Benchmark for BaMnO3 (P63cm)

### Highest zone-center phonon (calculated without LO-TO splitting)
| source | value | notes |
|---|---|---|
| r2SCAN+U | 669 cm⁻¹ | calculated |
| lab | 661 cm⁻¹ | at 10 K, by Raman scattering, on a polycrystal |

### Lattice constant a
| source | value | notes |
|---|---|---|
| GGA-PBEsol | 9.833 Å | calculated |
| lab | 9.847 Å | diffraction |

### Volume
| source | value | notes |
|---|---|---|
| r2SCAN+U | 13.79 Å³/atom | calculated |
| MACE-MPA-0 (machine-learned potential) | 14.61 Å³/atom | calculated |
| HSE06 hybrid DFT | 13.81 Å³/atom | calculated |
| GGA-PBEsol | 13.65 Å³/atom | calculated |
| r2SCAN meta-GGA | 13.62 Å³/atom | calculated |
| lab | 13.46 Å³/atom | diffraction |

### Lattice constant c
| source | value | notes |
|---|---|---|
| GGA-PBEsol | 4.892 Å | calculated |
| lab | 4.808 Å | diffraction |